DFT results

Compound  Symmetry  System  Theory  Average volume per atom [Å^3/atom]  measured
tetragonal SmAg₄In₂  I4/mmm, #139  -  r2SCAN meta-GGA  20.7  -
K$_3$Cu$_6$S$_7$  P$\bar{4}$m2  -  r2SCAN meta-GGA  19.5  -
Rb$_2$Al$_2$Se$_3$S  C2  -  HSEsol  28.5  -
antimony  P4$_1$32  -  DFT (PBE)  30.7  Sb (R-3m): volume = 30.20 Å³/atom (diffraction)
InAlS$_2$  I4/mcm  -  r2SCAN meta-GGA  22.8  -
MgNiGa  P63/mmc  no spin  r2SCAN meta-GGA  14.4  -
Cs2Mg5Pb3  I4/mmm  -  r2SCAN meta-GGA  32.7  -
ZrSnCl$_6$  R$\bar{3}$  -  r2SCAN meta-GGA  28.0  -
EuPO$_2$N  Cmc2$_1$  -  r2SCAN+rVV10  13.4  -
RbPd$_2$HgTl  I$\bar{4}$m2  -  r2SCAN meta-GGA  25.7  -
Ba$_2$CeTa$_2$N$_6$  I4/mmm  -  r2SCAN+rVV10  15.8  -
HfNi$_2$B$_2$C  I4/mmm  -  r2SCAN meta-GGA  9.9  -